First-principles data

Crystal, Symmetry, System, Theory, Remark, Calculated Eg [eV], measured
RhLi2O2F, No. 164, -, B3LYP, -, 3.97, -
aurous sulfide, No. 224, -0.8% [111] uniaxial strain, DD-r2SCANH, -, 3.25, -
In2AlCo4Ge, No. 47, "(001) plane strained biaxially by +4.5%, remaining dimensions unchanged", r2SCAN+rVV10, -, 0.00, -
Hg5Sn3Se8, R-3m, -, EV93, -, 0.00, -
ordered Ba0.5Ca0.5BiO2I, No. 38, "(001) plane strained biaxially by +3%, remaining dimensions unchanged", HSE06, -, 3.66, -
GaAs, P63mc, on the lattice of InAs, rMS-RPBEl, -, 0.00, "unstrained GaAs (cubic, F-43m): band gap = 1.35 eV"
CuZr2Hf, No. 123, -, HISS, -, 0.00, -
In2BaO4, No. 227, external pressure of 3 GPa, DSH, -, 4.41, "In2BaO4 (monoclinic, P21/c) at ambient pressure: band gap = 2.8 eV (powder, diffuse reflectance)"
Cu2CdSiSe2Te2, Fmm2, -, PBEsol, -, 0.19, -
barium carbonate, No. 40, in the SrCO3 lattice, HSE06, "doubtful: a control may not isolate what it is meant to, or may not be quite as described", 6.04, -
K2RbH2F, No. 139, "biaxial ε∥ = -0.75%, (001) plane", HSE06, -, 4.88, -
Ru3LuB2, No. 191, -, PBEsol+DMFT, -, 0.00, "band gap = 0 eV (a metal, no gap)"
MgCaPH, No. 129, -, mBJ, -, 1.92, -
copper aluminium diselenide, No. 84, "(001) plane strained biaxially by +2.25%, remaining dimensions unchanged", HSE06, -, 3.82, unstrained CuAlSe2 (I-42d): band gap = 2.65 eV
Ca6ZrSe8, Fm-3m, -1.2% biaxial strain in the (111) plane, r2SCAN, -, 1.96, -
PbCaTe2, No. 123, -, r2SCAN, -, 1.33, -
Ca2SiF8, No. 12, in the Sr2SiF8 lattice, DD-PBE0, -, 12.63, -
AlIn5N3As3, No. 156, -, SCAN, -, 0.00, -
TiMoTe4, P-6m2, -, PBEsol+DMFT, -, 0.00, -
AlMn3Cr2, No. 123, external pressure of 20 GPa, optB88-vdW, -, 0.00, -
Sr2NiAuP2, P-6m2, -, HSE06, -, 0.00, -
ZrY2N3, No. 164, external pressure of 12 GPa, HSE06, -, 0.00, -
PdPtNi2GeSi, P4mm, -0.8% uniaxial strain along [110], r2SCAN, -, 0.00, -
SnHgAg2S2Se2, No. 42, "biaxial ε∥ = -2.4%, (001) plane", HSE06, -, 0.68, -